Computed values

B2 ruthenium monoaluminide | PBEsol | E_form -0.63 eV per atom; vs measured: formation enthalpy -120 kJ/mol, or -0.64 eV/atom
MgSnAs2 [R3m] | LDA+SOC | density of states N(E) averaged over approximately EF ± 0.4 eV 0.142 states/eV per atom
enargite (Cu3AsS4) | HSE06 | calculated widest band gap in the vicinity of the Fermi level 1.201 eV | calculated energy gap between occupied and unoccupied states 0.712 eV; vs measured: band gap 1.28 eV (powder, diffuse reflectance absorption edge)
rock-salt tin monoarsenide(001), 17.1 Å film | RPBE+D3 (remark: doubtful: it includes the strain energy of another functional's geometry) | γ_surf 0.59 J/m^2
iron monoboride [Pnma] | PBEsol | lattice parameter a 5.318 Å | unit cell dimension b 2.939 Å | lattice constant c 3.958 Å | density ρ 7.156 g/cm^3 | mean nearest-neighbour distance 1.955 Å | Fe–neighbour distance averaged over the 7 closest atoms 2.120 Å; vs measured: a = 5.502, b = 2.948, c = 4.06 Å (300 K, diffraction, on the paper's own axes), density 6.7 g/cm³ (orthorhombic)
Mg2PCl [P-6m2] | PBE+D3(BJ) | average electron effective mass 0.30 m0
WMo2Si6 [C222] | r2SCAN | cell volume per atom 13.3 Å³ per atom
MnCo [P-6m2], (11-20) surface, 7.3 Å film | r2SCAN (remark: doubtful) | WF 3.99 eV
Hf2CN(010) [Pmmn], 6.9 Å film | r2SCAN | density of states N(E) averaged over approximately EF ± 0.2 eV 0.225 states/eV per atom
Si6GeC5 [Pm] | PBE | Ge–neighbour distance averaged over the 4 closest atoms 2.094 Å | C–neighbour distance averaged over the 4 closest atoms 1.906 Å
rock-salt calcium monoselenide(110) [Fm-3m], 10.5 Å film | LDA | calculated lowest direct bandgap 1.500 eV; vs measured: bulk CaSe (Fm-3m): smallest direct gap 4.9 eV (at an unstated temperature)
chalcopyrite AgGaS2 [I-42d] | PBEsol (remark: doubtful) | static relative permittivity 10.2; vs measured: static permittivity 8.37 (chalcopyrite)